{"formula": "Sr2NiAlO5", "sg": "Ima2", "xc": "PBE+U", "formation enthalpy [eV per atom]": -2.68}
{"formula": "cubic hafnia", "sg": "No. 225", "xc": "MACE-MPA-0+D3(BJ) (machine-learned potential)", "bulk modulus [GPa]": 259, "measured": "HfO2 (PbCl2 type, Pnma): bulk modulus = 340 GPa"}
{"formula": "B2 nickel monosilicide", "xc": "r²SCAN", "DOS within ~0.2 eV of E_F [states/eV per atom]": 0.238, "average band velocity magnitude at E_F [10⁵ m/s]": 7.142, "relative energy E_rel (reference: P213 structure) [meV per atom]": 129.7}
{"formula": "MgCrPBr", "sg": "Pmm2", "case": "+1.5% shear strain between [010] and [001]", "xc": "r²SCAN", "magnetic moment [μ_B/atom]": 1.00}
{"formula": "trigonal Sc5GaN6", "sg": "No. 164", "xc": "r²SCAN", "formation enthalpy [eV per atom]": -1.85}
{"formula": "TiSnSe4", "case": "freestanding sheet, +1.6% equibiaxial in-plane strain", "xc": "GGA-PBE", "mean distance to the closest neighbouring atom [Å]": 2.627, "height difference Δz between the highest and lowest atoms [Å]": 3.103, "minimum first-shell distance around Ti [Å]": 2.604, "maximum distance from Ti to its first-shell neighbors [Å]": 2.611}
{"formula": "orthorhombic AuTe2I", "sg": "No. 51", "case": "(001) in-plane biaxial strain of +1.2%", "xc": "GGA-PBEsol", "cell volume per atom [Å³/atom]": 30.2, "measured": "unstrained AuTe2I (Pmma): volume = 30.24 Å³/atom (diffraction)"}
{"formula": "hexagonal TlLi2CuS2", "sg": "No. 187", "xc": "r²SCAN", "DOS within ~0.2 eV of E_F [states/eV per atom]": 0.126}
{"formula": "W3Ta5", "sg": "P2/m", "xc": "r²SCAN", "cell volume per atom [Å³/atom]": 17.2}
{"formula": "tetragonal TlGaF4", "sg": "No. 119", "xc": "LDA", "m_e* [mₑ]": 0.50}
{"formula": "cubic NaLaZr2O6", "sg": "No. 225", "xc": "PBE0@PBE", "theoretical E_gap [eV]": 5.43}
{"formula": "In2GaAl3P2N4", "sg": "P1", "xc": "GLLB-SC", "theoretical E_gap [eV]": 2.43}
{"formula": "monoclinic ordered HfS1.2Se0.8", "sg": "No. 8", "case": "(001) in-plane biaxial strain of -3%", "xc": "rev-vdW-DF2", "remark": "doubtful: the gap is so narrow that the bands may be inverted", "harmonic mean of the directional hole effective masses [mₑ]": 0.263}
{"formula": "tetragonal Ba2BiTaO6", "sg": "No. 123", "case": "at the lattice parameters of Sr2BiTaO6", "xc": "GGA-PBE", "remark": "doubtful", "DOS within ~0.2 eV of E_F [states/eV per atom]": 0.103}
{"formula": "hexagonal ordered ZnTe0.5Se0.5", "sg": "No. 187", "xc": "SevenNet-l3i5 (machine-learned potential)", "formation enthalpy [eV per atom]": -0.37}
{"formula": "rhombohedral MnCoSn2O6", "sg": "No. 146", "case": "(0001) in-plane biaxial strain of -1.5%", "xc": "CHGNet 0.3.0 (machine-learned potential)", "remark": "not the ground state", "energy difference ΔE with respect to the unstrained lattice [meV per atom]": 2.977, "average in-plane stress (σ_xx + σ_yy)/2 (tensile > 0) [GPa]": -2.647}